Calculated properties

DFT-HSE06 run on sodium copper selenide NaCuSe (space group No. 129) finished: calculated lowest direct bandgap = 1.22 eV
DFT-HSE06 run on AgScCr₂O₈·2H₂O (space group No. 2) finished: calculated lowest direct bandgap = 2.79 eV
DFT-HSE06 run on PdIBr (space group No. 14) finished: calculated lowest direct bandgap = 1.75 eV
DFT-HSE06 run on Li2BeZnSb2 (space group P-4m2) finished: calculated lowest direct bandgap = 1.48 eV, calculated band gap including spin-orbit coupling = 0.90 eV
DFT-HSE06 run on ThHgAsP (space group No. 160) finished: calculated lowest direct bandgap = 1.82 eV, mass density = 6.74 g/cm3
DFT-HSE06 run on calcium thorium nitride CaThN₂ (space group No. 141) finished: calculated lowest direct bandgap = 1.90 eV, mass density = 7.49 g/cm3, signed distance to the hull of all other phases (positive above) = -173 meV per atom
DFT-HSE06 run on lead zinc fluoride PbZnF₆ (space group No. 148) finished: calculated lowest direct bandgap = 4.09 eV
DFT-HSE06 run on cesium cerium fluoride Cs₂CeF₆ (space group No. 164) finished: calculated lowest direct bandgap = 5.48 eV
DFT-HSE06 run on barium zirconium oxide Ba₃ZrO₅ (space group No. 25) finished: calculated lowest direct bandgap = 4.29 eV
DFT-HSE06 run on K₃PS₃ (space group No. 160) finished: calculated lowest direct bandgap = 3.80 eV
DFT-HSE06 run on SnSiO4 (space group Cmmm) finished: calculated lowest direct bandgap = 4.15 eV
DFT-HSE06 run on m-hafnium oxide finished: calculated lowest direct bandgap = 5.79 eV; vs observed: smallest direct gap = 5.61 eV (monoclinic, powder, 300 K, diffuse reflectance)
DFT-HSE06 run on ZrNF (space group R-3m) finished: calculated lowest direct bandgap = 3.20 eV
DFT-HSE06 run on rubidium lithium lead telluride RbLiPb₂Te₃ (space group No. 160) finished: calculated lowest direct bandgap = 2.00 eV
DFT-r2SCAN run on rubidium lutetium fluoride RbLu₂F₇ (space group No. 119) finished: calculated lowest direct bandgap = 6.08 eV
DFT-HSE06 run on Zn₂OF₂ (space group No. 15) finished: calculated lowest direct bandgap = 3.32 eV
DFT-r2SCAN run on KB₃N₃F (space group No. 174) finished: calculated lowest direct bandgap = 5.27 eV
DFT-HSE06 run on lithium perrhenate (space group No. 13) finished: calculated lowest direct bandgap = 3.85 eV
DFT-HSE06 run on BiAlWO6 (space group P312) finished: calculated lowest direct bandgap = 3.24 eV, mass density = 7.78 g/cm3, signed distance to the hull of all other phases (positive above) = 35 meV per atom
DFT-HSE06 run on thallium molybdenum selenide Tl₂MoSe₄ (space group No. 121) finished: calculated lowest direct bandgap = 1.96 eV
DFT-HSE06 run on C2H12B10 (space group C2/m) finished: calculated lowest direct bandgap = 7.58 eV
DFT-r2SCAN run on ZrO(ClO₂)₂ (space group No. 5) finished: calculated lowest direct bandgap = 3.06 eV
DFT-HSE06 run on Ba3CdNb2O9 (space group P-3m1) finished: calculated lowest direct bandgap = 4.63 eV
DFT-HSE06 run on Na₂AlBS₄ (space group No. 15) finished: calculated lowest direct bandgap = 4.00 eV
DFT-HSE06 run on CsGaSiO₄ (space group No. 173) finished: calculated lowest direct bandgap = 6.01 eV, mass density = 4.20 g/cm3, signed distance to the hull of all other phases (positive above) = 28 meV per atom
DFT-HSE06 run on zinc blende ZnSe finished: calculated lowest direct bandgap = 2.33 eV, mass density = 5.17 g/cm3, signed distance to the hull of all other phases (positive above) = -540 meV per atom; vs observed: band gap = 2.7 eV (zincblende, 298 K), density = 5.27 g/cm³ (Irtran 4)
r²SCAN+rVV10 run on silver scandium telluride AgScTe₂ (space group No. 166) finished: calculated lowest direct bandgap = 1.11 eV
DFT-r2SCAN run on SrTh2N2F4 (space group P4/nmm) finished: calculated lowest direct bandgap = 3.25 eV
r²SCAN+rVV10 run on CuBr₂Cl₅ (space group No. 13) finished: calculated lowest direct bandgap = 0.53 eV
DFT-r2SCAN run on LiSbTe₂ (space group No. 166) finished: calculated lowest direct bandgap = 1.04 eV
DFT-r2SCAN run on sodium indium aluminum fluoride Na₃InAl₂F₁₂ (space group No. 5) finished: calculated lowest direct bandgap = 6.12 eV
DFT-HSE06 run on potassium gallium tin oxide KGa₅Sn₈O₁₆ (space group No. 82) finished: calculated lowest direct bandgap = 3.27 eV